Calculated properties

At the r²SCAN+rVV10 level, aluminum thiophosphate in P-42c shows a net moment of 0.00 μB/atom.
According to r2SCAN, InMoO (indium molybdenum oxide) in P-42_1m has a net moment of 0.01 μB/atom.
According to r2SCAN, NiCu3 intermetallic in R-3m (remark: the magnetic order is undecided) has a net moment of 0.00 μB/atom.
At the r²SCAN+rVV10 level, Bi2ZrO5 (bismuth zirconium oxide) in C2 shows a net moment of 0.00 μB/atom.
According to r2SCAN, Zn2GeO3 in Pna21 has a net moment of 0.00 μB/atom.
According to r2SCAN, CrTaN2 (chromium tantalum nitride) in R3m has a net moment of 0.00 μB/atom.
At the r²SCAN+U level, FeScRuO5 (iron scandium ruthenium oxide) in Cc shows a net moment of 0.00 μB/atom.
At the r²SCAN+U level, LaCo2AlO5 (lanthanum cobalt aluminum oxide) in Cmcm shows a net moment of 0.00 μB/atom.
According to r2SCAN, Mn5Ge3 (manganese germanide) in Pbam has a net moment of 0.00 μB/atom. When Mn5Ge3 (P63/mcm) is measured, the net moment is 1.62 μB/atom (on a bulk sample).
According to r²SCAN+U, LiCuMn2O4 (lithium copper manganese oxide) in C2/m has a net moment of 0.00 μB/atom.
According to r2SCAN, Ni9Ge (nickel germanide) in Pmmm (remark: the magnetic order is undecided) has a net moment of 0.55 μB/atom.
According to PBEsol, Ti2Mn3Al intermetallic in P6_3/mmc has a net moment of 0.00 μB/atom.
According to HSE06, Ba2CuNbO6 (barium copper niobium oxide) in Fm-3m has a net moment of 0.00 μB/atom.
At the r2SCAN level, lithium selenide in I4_1md shows a net moment of 0.00 μB/atom.
At the r2SCAN level, HfNb3STe in P4mm shows a net moment of 0.00 μB/atom.
At the r²SCAN+rVV10 level, MnTaNb2S6 (manganese tantalum niobium sulfide) in P-3m1 (remark: the magnetic order is undecided) shows a net moment of 0.00 μB/atom.
According to r2SCAN, silver hexafluorophosphate in Fm-3m has a net moment of 0.00 μB/atom.
According to r2SCAN, Ca7Ru2O12 in R32 has a net moment of 0.00 μB/atom.
According to r²SCAN+U, Li5Mn2O8 (lithium manganese oxide) in Pm has a net moment of 0.20 μB/atom.
According to r²SCAN+rVV10, HgPd3Te4 (mercury palladium telluride) in P-3m1 has a net moment of 0.00 μB/atom.
According to r2SCAN, Ba2Hf7O16 (barium hafnium oxide) in R-3 has a net moment of 0.00 μB/atom.
At the r2SCAN level, Ni15S32 (nickel sulfide) in R-3 shows a net moment of 0.05 μB/atom.
According to r2SCAN, Y7NiB13 (yttrium nickel boride) in P-6 has a net moment of 0.00 μB/atom.
At the HSE06 level, CuFeRh4O8 (copper iron rhodium oxide) in F-43m shows a net moment of 0.36 μB/atom.
According to r²SCAN+rVV10, Ag2ZnSb (silver zinc antimonide) in C2/m has a net moment of 0.00 μB/atom.
At the r2SCAN level, FeIr intermetallic in P4/nmm shows a net moment of 0.00 μB/atom.
According to PBE0, ordered Rb0.5Li0.5Cl in C2/c has a net moment of 0.00 μB/atom.
At the r2SCAN level, Fe8P (iron phosphide) in P6_3/mmc shows a net moment of 2.28 μB/atom.
According to r2SCAN, Hf2TiO6 (hafnium titanium oxide) in P321 has a net moment of 0.00 μB/atom.
At the HSE06+D3 level, C24H20O2N8S16 in P-1 shows a net moment of 0.00 μB/atom.
At the r2SCAN level, ThFeCH in Pmmm shows a net moment of 0.00 μB/atom.
At the HSE06 level, Ti6VO12 (titanium vanadium oxide) in P1 shows a net moment of 0.00 μB/atom.